Simulation summary

We ran PBEsol on hexagonal zinc sulfide (-1.5% equibiaxial strain in (11-20)) and found that its strain normal to the (11-20) plane is 1.346 %.

When La$_{2}$Zn$_{2}$Cu (C2/m) is calculated with PBEsol (remark: without LO-TO splitting), the highest zone-center phonon is 199 cm⁻¹.

We ran r²SCAN on Sn$_{2}$ZrPbO$_{6}$ (P4mm) (P = 7.5 GPa) and found that its volume is 14 Å³ per atom.

We ran MACE-MPA-0 (machine-learned potential) on Ir3Co (I4/mmm) (+1% uniaxial strain along [001]) and found that its energy relative to the unstrained cell is 1.750 meV/atom and its uniaxial stress, positive in tension is 4.111 GPa.

We ran OFR2 on rock-salt gallium arsenide (Fm-3m) and found that its density of states within about 0.2 eV of the Fermi level is 0.542 states/eV per atom and its mean Fermi velocity is 9.163 10⁵ m/s.

We ran HSE06+D3(BJ) on C$_{6}$H$_{8}$N$_{3}$O$_{5}$Re (P-1) (P = 6 GPa) and found that its calculated smallest direct gap is 4.195 eV.

We ran PBEsol on CoNi$_{3}$ (I4/mmm) and found that its magnetic moment is 0.9 μB per atom. As measured, CoNi3 (alloy, Fm-3m) has a saturation moment per atom of 0.9625 μB (magnetic induction).

When Zr$_{3}$InN (Pm-3m) ([001] axis strained uniaxially by -1%) is calculated with PET-OMat-S (machine-learned potential), the volume is 18 Å³ per atom.